First-principles data

Q: What does the study of adsorption in HSE06 (starting from r2SCAN+rVV10's structures) give for the triclinic KSbSe2(010) surface [P-1, #2]?
A: The E_ads of CO (HSE06) is -0.10 eV.

Q: What does DD-RSH-CAM, as a correction to r2SCAN+rVV10 give for the orthorhombic CuCdAlS3(110) surface [C2221, #20]?
A: The ionization energy (IE) calculated with the DD-RSH-CAM hybrid functional is 6.41 eV and the electron affinity χ calculated with DD-RSH-CAM is 3.15 eV.

Q: What does r2SCAN+rVV10 give for a neutral vacant Te site in monoclinic Zn3In2Te6 [C2, #5]?
A: The change in total supercell magnetisation on introducing a vacancy is 0.00 Bohr magnetons.

Task: estimate the r²SCAN result for tetragonal WMnPt6 [P4/mmm, #123].
Answer: volume per atom 15.2 Å^3/atom

Task: estimate the G0W0@r2SCAN result for cubic Sn6GeO8 [F-43m, #216].
Answer: calculated electronic energy gap Eg in the G0W0 approximation 2.84 eV

Q: What does r²SCAN give for monoclinic Mn3Ga2O8 [C2/m, #12]?
A: The compression modulus is 123 GPa.

Q: What does r²SCAN give for MoOsBe [Ima2]?
A: The modulus of rigidity is 165 GPa and the Young modulus is 418 GPa.

Q: What does r2SCAN+rVV10 give for the (110) surface of In2Se2S [I41md] (remark: perhaps lowered by a distortion)?
A: The E_surf is 0.46 J m-2.

Q: What does r²SCAN give for cubic MgAg2Zn [Fm-3m, #225]?
A: The theoretical density is 7.66 g/cm^3, the decomposition energy (negative if stable) is 4 meV/atom, the cohesive energy (E_coh) is 2.36 eV/atom and the DOS(EF) is 0.25 per eV per atom.

Q: What does r2SCAN+rVV10 give for orthorhombic Y4TiSi2O9F6 [Cmcm, #63]?
A: The compression modulus is 140 GPa.

Q: What does r²SCAN give for Sc3MoN4 [P-1] (no spin)?
A: The volume per atom is 10.9 Å^3/atom.

Task: estimate the DD-RSH-CAM with spin-orbit coupling result for monoclinic SnC2O4 [C2/c, #15].
Answer: calculated energy gap 5.37 eV

Task: estimate the r²SCAN result for monoclinic Ti4CN [P21/c, #14].
Answer: particle elongation (Gibbs–Wulff construction) 1.07, flatness of the equilibrium crystal shape 1, weighted surface energy of the Wulff shape 2.628 J m-2, nanoparticle formation energy (size 5 nm) -0.847 eV/atom and sphericity of the Wulff shape 0.95

Q: What does r²SCAN give for the monoclinic BaTi5O11(011) surface [P21/c, #14]?
A: The E_surf is 0.86 J m-2.

Q: What does r²SCAN give for hexagonal MnNb4S8 [P63/mmc, #194]?
A: The net spin moment is 0.29 Bohr magnetons per atom.
Experiment gives it a net moment of 0.323 μB/atom (at 2 K, by magnetometry, on a single crystal).

Task: estimate the r²SCAN result for HfTi7V16O56 [R-3].
Answer: formation enthalpy -2.77 eV/atom